Computed values

Formula, Space group, System, Theory, Remark, Result, measured
double perovskite Sr2LuNbO6, -, "neutral Sr vacancy (VSr), 40-atom supercell", HSE06, -, calculated largest energy gap near the Fermi level 4.004 eV; calculated occupied-unoccupied gap 0.222 eV; total spin moment m_s of the cell 2 μB; largest local spin magnetic moment μ_spin 0.388 μB, -
BiInO3 (bismuth indate), Pnma, -, HISS, -, calculated largest energy gap near the Fermi level 4.371 eV; calculated occupied-unoccupied gap 4.371 eV, -
Al6C3N2, R-3m, -, CAM-B3LYP, -, calculated largest energy gap near the Fermi level 3.519 eV; calculated occupied-unoccupied gap 3.519 eV, -
3R-copper aluminum dioxide, -, "Ge-on-Cu substitution (GeCu), 1 in every 7 substituted", HSE06, -, calculated largest energy gap near the Fermi level 1.675 eV; calculated occupied-unoccupied gap 0.000 eV, -
ilmenite nickel titanium trioxide, -, "Nb-on-Ti substitution (NbTi), 1 in every 8 substituted", mBEEF, not the ground state, calculated largest energy gap near the Fermi level 2.011 eV; calculated occupied-unoccupied gap 0.000 eV, -
15R-SiC, R3m, "Nb substituting for Si (site 2 of 5), 1 in 20", OFR2, -, calculated largest energy gap near the Fermi level 1.776 eV; calculated occupied-unoccupied gap 0.000 eV, "undoped SiC (15R, R3m): band gap = 3.0 eV (indirect)"
In3Ga5Se6S2, Pm, "neutral Se vacancy (site 5 of 6), 32-atom cell", DD-RSH-CAM, -, calculated largest energy gap near the Fermi level 1.379 eV; calculated occupied-unoccupied gap 1.379 eV, -
Al7P3AsSb3, R3m, -, TASK, -, calculated largest energy gap near the Fermi level 0.972 eV; calculated occupied-unoccupied gap 0.972 eV, -
InAl2As3, Pmn2_1, "Ga-on-In substitution (GaIn), 1 in every 4 substituted", HSE12s, -, calculated largest energy gap near the Fermi level 1.766 eV; calculated occupied-unoccupied gap 1.766 eV, -
Ga3AlAs4, P3m1, "Te-on-As substitution (TeAs) (site 6 of 8), 1 in every 24 substituted", HSE06, -, calculated largest energy gap near the Fermi level 1.161 eV; calculated occupied-unoccupied gap 0.000 eV, "Ga0.75Al0.25As (alloy, F-43m): band gap = 1.81 eV (film, 300 K, direct, reflectivity)"
GeSiO4, P222_1, "neutral O vacancy (VO) (next to 1 Ge and 1 Si), 24-atom supercell", DD-r2SCANH, -, calculated largest energy gap near the Fermi level 8.587 eV; calculated occupied-unoccupied gap 8.587 eV, -
Ba2UCuO6, I4/m, "H-on-O substitution (HO) (4-fold site), 1 in every 18 substituted", HSE06, doubtful, calculated largest energy gap near the Fermi level 0.892 eV, -
YTa3N6, P2_1/m, -, r2SCAN, -, calculated largest energy gap near the Fermi level 0.838 eV; calculated occupied-unoccupied gap 0.838 eV, -
Cs2KCrBr6, Fm-3m, "neutral Cs vacancy (VCs), 30-atom supercell", HSE06, -, calculated largest energy gap near the Fermi level 3.022 eV; calculated occupied-unoccupied gap 0.000 eV; total spin moment m_s of the cell 10 μB; largest local spin magnetic moment μ_spin 2.969 μB, -
Ga5Al3P8, Cm, "Ge-on-P substitution (GeP) (site 4 of 8), 1 in every 16 substituted", PBEsol, "doubtful: the moment doesn't fit the electron count, so bands are partly filled on this k-mesh", calculated largest energy gap near the Fermi level 0.841 eV; calculated occupied-unoccupied gap 0.000 eV, -
Cs2SnCl3Br, I4mm, "Sb-on-Sn substitution (SbSn), 1 in every 5 substituted", r2SCAN+D3(BJ), -, calculated largest energy gap near the Fermi level 0.918 eV; calculated occupied-unoccupied gap 0.000 eV, -
SiSSe, Cmmm, -, TM, -, calculated largest energy gap near the Fermi level 2.200 eV; calculated occupied-unoccupied gap 2.200 eV, -
MgCN2, R-3m, "Ta substituting for Mg, 1 in 16", SCAN0, -, calculated largest energy gap near the Fermi level 3.136 eV; calculated occupied-unoccupied gap 2.651 eV; total spin moment m_s of the cell 3 μB; largest local spin magnetic moment μ_spin 1.909 μB, -
quartz (silicon(IV) oxide), P3_221, -, LAK, -, calculated largest energy gap near the Fermi level 6.341 eV; calculated occupied-unoccupied gap 6.341 eV, "band gap = 9.0 eV (quartz, approximate)"
Mg3Pb3S4Se2, C2, "neutral Se-on-S antisite defect (SeS) (3-fold site), 36-atom supercell", r2SCAN50, -, calculated largest energy gap near the Fermi level 3.656 eV; calculated occupied-unoccupied gap 3.656 eV, -
beta-RbCO2, -, "F-on-O substitution (FO) (site 1 of 2), 1 in every 16 substituted", HSE06, -, calculated largest energy gap near the Fermi level 2.621 eV; calculated occupied-unoccupied gap 2.014 eV; total spin moment m_s of the cell 1 μB; largest local spin magnetic moment μ_spin 0.156 μB, -
CaAl2O4 (calcium monoaluminate), P2_1/m, "H-on-O substitution (HO) (site 3 of 4), x_H = 6.25%", evGW0@r2SCAN, -, calculated largest energy gap near the Fermi level 5.355 eV, -
Cs3Na3As2, R-3m, -, HSE12s, -, calculated largest energy gap near the Fermi level 0.702 eV; calculated occupied-unoccupied gap 0.702 eV, -
antiferrodistortive strontium titanium trioxide, -, -, SOGGA, -, calculated largest energy gap near the Fermi level 1.921 eV; calculated occupied-unoccupied gap 1.921 eV, "band gap = 3.25 eV (perovskite, single crystal, 8 K, time-gated photoluminescence)"